Calculated properties

Q: What does r²SCAN give for Y<sub>4</sub>PAsBi<sub>2</sub> (P2/m)?
A: The energy of formation is -1.46 eV per atom.

Task: estimate the r²SCAN result for SrThCl6 (R-3).
Answer: lowest optical phonon at the zone centre (negative if imaginary) 52.01 cm⁻¹

Task: estimate the BEEF-vdW result for NbWSe<sub>4</sub> (Cm) (on the lattice of NbWTe4).
Answer: density of states within about 0.2 eV of the Fermi level 0.585 states/eV per atom

Q: What does LDA give for Li2O (P42/mnm) (+3% biaxial strain in the (001) plane)?
A: The volume is 9.5 Å³ per atom.
Measurements on unstrained Li2O (Fm-3m) find a volume of 8.23 Å³/atom (diffraction).

Task: estimate the PET-MAD-S 1.6 (machine-learned potential) result for Hg<sub>3</sub>ZnS<sub>2</sub>Te<sub>2</sub> (Pmm2) (remark: without LO-TO splitting).
Answer: top optical phonon 249 cm⁻¹

Task: estimate the PBEsol result for TiMoPt<sub>6</sub> (P4/mmm).
Answer: elastic constant C13 222.5 GPa, elastic constant C33 383.0 GPa, elastic constant C44 140.9 GPa, largest spin moment on one atom 1.058 μB, Poisson's ratio (Hill average) 0.320 and longitudinal speed of sound in a polycrystal 4.817 km/s

Q: What does MACE-MPA-0 (machine-learned potential) give for YNi<sub>4</sub>Al (Cmmm) (remark: without LO-TO splitting)?
A: The top optical phonon is 365 cm⁻¹.

Task: estimate the LDA result for LiSrSb (P4/nmm).
Answer: volume 25.8 Å³ per atom
When LiSrSb (Pnma) is measured, the volume is 27.29 Å³/atom (diffraction).

Q: What does PBEsol give for MgHgS<sub>2</sub> (R3m)?
A: The volume is 24.0 Å³ per atom.

Task: estimate the PBEsol result for Y<sub>2</sub>RhAuAl<sub>4</sub> (Amm2).
Answer: calculated band gap 0.00 eV

Task: estimate the HSE06+BSE result for Mg<sub>3</sub>ZnO<sub>4</sub> (Pmmm) (-3% uniaxial strain along [010], other dimensions held).
Answer: refractive index at 589 nm with excitons 1.893

Task: estimate the rVV10 result for In6Te5S (Cm).
Answer: bulk modulus 23 GPa

Q: What does Hartree-Fock give for HgZn7S7Se (P3m1)?
A: The volume is 22.9 Å³ per atom.

Task: estimate the HSE06 result for MgZn<sub>4</sub>Se<sub>4</sub>Te (Cm).
Answer: mean electron mass 0.14 electron masses

Task: estimate the r²SCAN result for Zr<sub>2</sub>PdN (P6<sub>3</sub>/mmc).
Answer: volume 15.7 Å³ per atom

Q: What does r²SCAN give for Mo<sub>3</sub>WO<sub>12</sub> (Pm)?
A: The energy of formation is -2.12 eV per atom.

Q: What does PET-OMAD-S (machine-learned potential) give for InGa<sub>3</sub>Al<sub>2</sub>N<sub>6</sub> (Pmm2)?
A: The elastic Debye temperature is 595.0 K.

Task: estimate the PBEsol result for CsScCdF<sub>6</sub> (P312).
Answer: static permittivity 6.3

Q: What does PBEsol give for LaZnAl (P-6m2)?
A: The volume is 22.9 Å³ per atom.

Task: estimate the vdW-DF3-opt1 result for HfZrSe<sub>2</sub>Te<sub>2</sub> (P-3m1) (+1% biaxial strain in the (0001) plane, other dimensions held).
Answer: density of states within about 0.2 eV of the Fermi level 0.256 states/eV per atom, energy relative to the unstrained cell 1.605 meV/atom and mean in-plane stress, positive in tension 1.051 GPa

Task: estimate the LDA result for Ca<sub>2</sub>ScNbO<sub>6</sub> (Fm-3m) (remark: doubtful: it includes the strain energy of another functional's geometry).
Answer: energy of formation -3.33 eV per atom

Task: estimate the rMS-RPBEl result for LaSc2Si3 (P4/mmm).
Answer: density of states within about 0.2 eV of the Fermi level 0.805 states/eV per atom

Task: estimate the HSE06 result for Ba2Cu2STeSe (Cm) (-1% biaxial strain in the (001) plane) (remark: without LO-TO splitting).
Answer: top optical phonon 263 cm⁻¹

Q: What does DD-r²SCANH give for In<sub>2</sub>Si<sub>2</sub>O<sub>7</sub> (P2<sub>1</sub>/c)?
A: The calculated band gap is 6.42 eV.

Task: estimate the r²SCAN result for CaTlInBr<sub>2</sub>Cl<sub>2</sub> (Cm).
Answer: mean electron mass 0.57 electron masses

Q: What does PET-OMAD-S (machine-learned potential) give for Hf<sub>2</sub>Pd<sub>3</sub>PtAu<sub>2</sub> (C222)?
A: The shear modulus (Hill average) is 78.07 GPa, the Young's modulus (Hill average) is 205.9 GPa, the highest zone-centre vibration of the computed cell is 181.4 cm⁻¹, the energy of mixing from HfPd2Au and HfPt2Au in the I4/mmm structure is -5.406 meV/atom, the Poisson's ratio (Hill average) is 0.319 and the longitudinal speed of sound in a polycrystal is 4.258 km/s.

Q: What does LDA give for KSrIrH<sub>6</sub> (F-43m)?
A: The Poisson's ratio (Hill average) is 0.271, the longitudinal speed of sound in a polycrystal is 3.779 km/s, the transverse speed of sound in a polycrystal is 2.120 km/s and the elastic Debye temperature is 305.7 K.

Task: estimate the PBEsol result for Si<sub>4</sub>C<sub>3</sub>Ge (P-43m) (at 8 GPa).
Answer: volume 12.0 Å³ per atom

Task: estimate the HSE03 result for Ni<sub>4</sub>Zn<sub>3</sub>Al (I4/mmm).
Answer: volume 11.8 Å³ per atom

Q: What does PET-OMat-S+D3(BJ) (machine-learned potential) give for baddeleyite-type NbNO (P21/c) (+1% biaxial strain in the (010) plane)?
A: The volume is 11.0 Å³ per atom.
When unstrained NbNO (P21/c) is measured, the volume is 10.65 Å³/atom (diffraction).

Task: estimate the AM05 result for CdHgZn<sub>2</sub>S<sub>4</sub> (Cm).
Answer: hole mass (harmonic mean over directions) 0.316 m_e

Task: estimate the SevenNet-0 (machine-learned potential) result for ZrNiAgAl (P-6m2) (remark: without LO-TO splitting).
Answer: top optical phonon 298 cm⁻¹